Simulation summary

Compound & Symmetry & System & Method & Remark & Result & measured \\
\hline
Ni1 Ru1 & P4/mmm, no. 123 & - & r²SCAN & - & density of states within about 0.2 eV of the Fermi level 1.187 states/eV per atom; mean Fermi velocity 4.257 10⁵ m/s & - \\
Tl2InCl3 & Cmmm & - & PET-MAD-S 1.6 (machine-learned potential) & - & lowest optical phonon at the zone centre (negative if imaginary) -39.34 cm⁻¹ & - \\
Ga4AsBi3 & Amm2 & on the lattice of Ga4AsSb3 & AM05 & - & density of states within about 0.2 eV of the Fermi level 0.097 states/eV per atom & - \\
Ti & Fm-3m & at 2 GPa & optB88-vdW & - & volume 16.8 Å³ per atom & Ti (P63/mmc) at ambient pressure: volume = 17.66 Å³/atom (diffraction) \\
C4 Si1 Ta3 & P-43m, no. 215 & +2.25% shear deformation between [001] and [110] & GGA-PBEsol & - & calculated band gap 0.00 eV & - \\
Zr2InN2 & I4/mmm & at 2 GPa & PET-OMat-S (machine-learned potential) & - & lowest optical phonon at the zone centre (negative if imaginary) 87.01 cm⁻¹ & - \\
Al2 In3 N6 Sc1 & P31m, no. 157 & - & AM05 & - & volume 13.6 Å³ per atom & - \\
OsRhAl2 & Fm-3m & - & GGA-PBEsol & - & volume 13.3 Å³ per atom & - \\
ScNbSe4 & P-6m2 & +2.4% biaxial strain in the (0001) plane & LDA (VWN) & - & density of states within about 0.2 eV of the Fermi level 1.180 states/eV per atom & - \\
Au1 P2 Sb1 Se6 & C2, no. 5 & - & r2SCAN+rVV10 & - & hole mass (harmonic mean over directions) 0.798 m_e & - \\
Bi1 Cl1 Cu1 Sb1 & R3m, no. 160 & pressure: 1 GPa & PBE+D3(BJ) & - & mean electron effective mass 0.26 electron masses & - \\
WMo3S6Se2 & Pm & +1% uniaxial strain along [010] & GFN1-xTB (tight binding) & doubtful: it relaxed to a cell whose proportions differ from the given one's by over 8% & hole mass (harmonic mean over directions) 0.950 m_e; energy relative to the unstrained cell 0.813 meV/atom; uniaxial stress, positive in tension 1.420 GPa & - \\